Computed values

crystal; symmetry; expt.; functional; remark; result
C15 LuRh₂; -; a = 7.412 Å (C15 Cu2Mg type); OFR2; -; lattice constant a 7.382 angstrom
tetragonal lead(II,IV) oxide; -; a = 8.815, c = 6.563 Å (tetragonal); PBE+D3; -; "lattice constant a 8.883 angstrom; c 6.719 angstrom"
rhombohedral Bi; R-3m; a = 4.546, c = 11.862 Å (hexagonal axes, 298 K, asymmetric X-ray film method); HSE06+D3; -; "lattice constant a 4.457 angstrom; c 11.524 angstrom"
Cs2ZnGe3S8; P21/c; -; PBE+D3; it relaxed far from the starting structure; "lattice constant a 7.265 angstrom; cell length b 16.971 angstrom; c 15.023 angstrom; angle between the a and c axes 124.37 deg"
Ti2Ag; I4/mmm; a = 2.96, c = 11.85 Å (MoSi2 type (C11b), converted to the accepted unit cell); BEEF-vdW; -; "lattice constant a 2.930 angstrom; c 12.276 angstrom"
orthorhombic YNiC₂; No. 38; a = 3.572, b = 4.507, c = 6.032 Å (single crystal, 320 K, single-crystal X-ray diffraction, on the paper's own axes); r2SCAN0; -; "lattice constant a 3.591 angstrom; cell length b 4.448 angstrom; c 5.989 angstrom"
CuAl2-type iron digermanide; -; a = 5.9, c = 4.94 Å (tetragonal); revTPSS; -; "lattice constant a 5.821 angstrom; c 4.852 angstrom"
γ-germanium(IV) nitride; No. 227; a = 8.213 Å (γ, spinel); B3LYP; -; lattice constant a 8.276 angstrom
diamond-cubic germanium; No. 227; a = 5.658 Å (cubic); revTPSS; -; lattice constant a 5.677 angstrom
scheelite-type calcium molybdate; -; a = 5.226, c = 11.43 Å (scheelite, 298 K, X-ray diffraction); vdW-DF-cx; -; "lattice constant a 5.213 angstrom; c 11.335 angstrom"
orthorhombic Ba₂GdInSe₅; No. 36; a = 4.269, b = 18.79, c = 13.269 Å (153 K, diffraction, on the paper's own axes); DFT-r2SCAN; -; "lattice constant a 4.306 angstrom; cell length b 19.066 angstrom; c 13.428 angstrom"
Rh; Fm-3m; a = 3.803 Å (fcc, 298 K); DFT-PBE; -; lattice constant a 3.830 angstrom
GdAs; Fm-3m; a = 5.854 Å; vdW-DF2; -; lattice constant a 6.058 angstrom
monoclinic W₁₈O₄₉ (tungsten violet oxide); No. 10; a = 18.329, b = 3.784, c = 14.037 Å (polycrystal, powder X-ray diffraction, on the paper's own axes); HSE06+D3; -; "lattice constant a 13.968 angstrom; cell length b 3.759 angstrom; c 17.606 angstrom; angle between the a and c axes 110.54 deg"
cubic LiI (lithium iodide); No. 225; a = 6 Å (rock salt, X-ray diffraction); SCAN; -; lattice constant a 6.001 angstrom
tetragonal Li₂EuGeS₄; No. 121; a = 6.545, c = 7.696 Å; optB86b-vdW; -; "lattice constant a 6.526 angstrom; c 7.562 angstrom"
hexagonal Sc₅Ga₃; No. 193; a = 8.067, c = 6.036 Å (Si3Mn5 type); vdW-DF2; -; "lattice constant a 8.197 angstrom; c 6.049 angstrom"
rhombohedral Th₃N₄ (thorium(IV) nitride); No. 166; a = 3.875, c = 27.39 Å (diffraction); RPBE; -; "lattice constant a 3.893 angstrom; c 27.773 angstrom"
orthorhombic LaPt; No. 63; a = 3.974, b = 11.037, c = 4.558 Å (on the paper's own axes); DFT-PBE; -; "lattice constant a 4.000 angstrom; cell length b 11.167 angstrom; c 4.578 angstrom"
orthorhombic dinickel silicide; -; a = 7.061, b = 4.992, c = 3.741 Å (orthorhombic Co2Si-type, 300 K, Pbnm setting, powder x-ray diffraction, on the paper's own axes); OFR2; -; "lattice constant a 4.939 angstrom; cell length b 3.692 angstrom; c 6.997 angstrom"
ScRh3; Pm-3m; a = 3.903 Å (polycrystal); DFT-r2SCAN; -; lattice constant a 3.900 angstrom
orthorhombic BaHgSe₂; No. 26; a = 4.358, b = 14.881, c = 7.59 Å (153 K, diffraction, on the paper's own axes); vdW-DF-cx; -; "lattice constant a 4.361 angstrom; cell length b 14.801 angstrom; c 7.552 angstrom"
epsilon-Cu₃Sn; No. 63; a = 5.52, b = 47.79, c = 4.333 Å (293 K, diffraction, on the paper's own axes); r2SCAN+rVV10; -; "lattice constant a 5.455 angstrom; cell length b 47.595 angstrom; c 4.261 angstrom"
BaH2; Pnma; a = 6.782, b = 4.16, c = 7.843 Å (orthorhombic cotunnite-type, 298 K, Pnma setting, neutron powder diffraction, on the paper's own axes); r2SCAN+rVV10; -; "lattice constant a 6.738 angstrom; cell length b 4.133 angstrom; c 7.821 angstrom"
Pd2Ga; Pnma; a = 5.483, b = 4.056, c = 7.786 Å (295 K, diffraction, on the paper's own axes); AM05; -; "lattice constant a 5.449 angstrom; cell length b 4.046 angstrom; c 7.762 angstrom"
marcasite-type ruthenium diphosphide; -; a = 5.117, b = 5.891, c = 2.871 Å (diffraction, on the paper's own axes); rVV10; -; "lattice constant a 5.181 angstrom; cell length b 5.981 angstrom; c 2.943 angstrom"
orthorhombic KNb₃O₈ (potassium triniobate); No. 63; a = 3.799, b = 21.16, c = 8.903 Å (diffraction, on the paper's own axes); DFT (LDA); -; "lattice constant a 3.768 angstrom; cell length b 20.817 angstrom; c 8.798 angstrom"
pyrite-type platinum diarsenide; -; a = 5.95 Å (C2 (pyrite type), diffraction); optB88-vdW; -; lattice constant a 6.071 angstrom
potassium blue bronze (K₃Mo₁₀O₃₀); -; -; r2SCAN+D4; -; "lattice constant a 18.263 angstrom; cell length b 7.521 angstrom; c 9.910 angstrom; angle between the a and c axes 118.12 deg"
cubic lanthana; No. 206; a = 11.4 Å (powder); BEEF-vdW; -; lattice constant a 11.457 angstrom
C-type dysprosia; -; a = 10.667 Å (cubic C-type (bixbyite)); r2SCAN+D4; -; lattice constant a 10.576 angstrom
B2 TiCo; -; a = 2.996 Å (CsCl type (B2)); vdW-DF3-opt2; -; lattice constant a 2.955 angstrom